r²SCAN run on ScNi4Si (space group Cmmm), (130)-oriented surface, ISPIN = 1 finished: work function = 4.51 eV
r2SCAN+rVV10 run on HgCd2SeS2 (space group Cmc21) finished: formation energy = -0.58 eV per atom
r²SCAN run on Bi12TiO20 (space group I23) finished: formation energy = -1.49 eV per atom
r²SCAN run on Mg2BN2Br (space group R-3m) finished: bulk modulus = 79 GPa
r2SCAN+rVV10 run on rhombohedral Sb2Se3 finished: formation energy = -0.27 eV per atom; vs experiment: Sb2Se3 (Pnma): formation enthalpy = -128 kJ/mol (at 298.15 K, by direct synthesis calorimetry)
r2SCAN+U run on V3O5 (space group P2/c) finished: density = 4.69 g/cm³, energy above competing phases = -12 meV/atom; vs experiment: density = 4.72 g/cm³ (low-temperature phase, 298 K, calculated from X-ray cell)
r2SCAN+rVV10 run on Al2SiSe (space group I-42d), (103)-oriented surface finished: surface energy = 1.00 J/m²
HSE run on GeSe (space group R-3m) finished: theoretical band gap = 0.23 eV; vs experiment: GeSe (Pnma): band gap = 1.2 eV (optical)
r²SCAN run on AsSe2 (space group C2), (11-2)-oriented surface (remark: may be polar) finished: surface energy = 0.27 J/m²
PBEsol+DMFT at 600 K run on Li4Ni5O10 (space group P-1) finished: magnetic ions' share of the states at the poorer edge of the gap by DMFT, taken as 0 if there is no gap or a wide band sets it = 22 %
diffusion Monte Carlo on cohesion (with LDA's fixed nodes, against r2SCAN) run on cubic perovskite SrSiO3 finished: correction by diffusion Monte Carlo to the cohesive energy = -0.02 eV per atom
r2SCAN+rVV10 run on MgPt2Ge (space group P63/mmc) finished: density = 12.30 g/cm³, energy above competing phases = 71 meV/atom, cohesive energy = 5.16 eV/atom, states at Fermi level = 0.37 per eV per atom
r2SCAN+rVV10 run on Li2ZnSiTe4 (space group I-42m) finished: density = 4.52 g/cm³, energy above competing phases = 29 meV/atom, cohesive energy = 3.06 eV/atom
r²SCAN run on Sc2Mn2Fe15 (space group R-3m) finished: bulk modulus = 134 GPa
r²SCAN run on Ca2MnO4 (space group I4/mmm), (100)-oriented surface finished: surface energy = 1.25 J/m²
r²SCAN run on SrAu3Ga4 (space group P4/mmm) finished: formation energy = -0.48 eV per atom